DFT results

At the GGA-PBE level, a (001) slab of NiLiO2 (space group I41/amd) (6.2 Å film) shows a workfunction of 4.97 eV.

At the GGA-PBE level, a (100) slab of Hg2Rb (space group Imma) (10.6 Å film) shows a workfunction of 2.77 eV.

At the GGA-PBEsol level, the (11-20) surface of AgCuAl3 (space group P3m1) (8.4 Å film) shows a workfunction of 4.52 eV.

According to WC, a (001) slab of CoFeSi4 (space group C2/m) (12.9 Å film) (remark: doubtful) has a workfunction of 4.77 eV.

According to r²SCAN, a (111) slab of Cu3Au-type Pt3Mn (6.7 Å film) has a workfunction of 5.17 eV.

At the GGA-PBE level, Sb_S in a sheet of TiSSe (1 in 12) (remark: doubtful) shows a workfunction of 5.33 eV.

According to rev-vdW-DF2, a (110) slab of Nb2TiCN2 (space group I4mm) (8.8 Å film) has a workfunction of 3.60 eV.

According to GGA-PBE, a (0001) slab of Co9MoTa2 (space group R-3m) (12.3 Å film) has a workfunction of 4.71 eV.

According to GGA-PBEsol, a (100) slab of tetragonal Fe2BaAs2 (5.9 Å film) (remark: doubtful) has a workfunction of 3.25 eV. Measurements on Fe2BaAs2 (122-type iron arsenide, I4/mmm) find a work function of 1.8 eV ((001) face, photoemission spectroscopy).

According to GGA-PBE, a (11-20) slab of CoPtOSe (space group R3m) (9.2 Å film) has a workfunction of 5.05 eV.

According to LDA, a (100) slab of Ga3Co (space group P42/mnm) (6.3 Å film) has a workfunction of 4.32 eV.

According to r²SCAN, a (11-20) slab of MoHfN2 (space group P-6m2) (5.5 Å film) has a workfunction of 3.50 eV.

At the LDA level, a (100) slab of InNi2Sb (space group Pmn21) (7.7 Å film) shows a workfunction of 4.71 eV.

At the vdW-DF2 level, a (100) slab of IrTiO4 (space group I-4m2) (7.7 Å film) shows a workfunction of 6.27 eV.

According to GGA-PBE, a (100) slab of θ-CuAl2 (12.2 Å film) has a workfunction of 4.41 eV.

At the GGA-PBEsol level, a (100) slab of Cu2Co (space group I4/mmm) (4.9 Å film) shows a workfunction of 4.51 eV.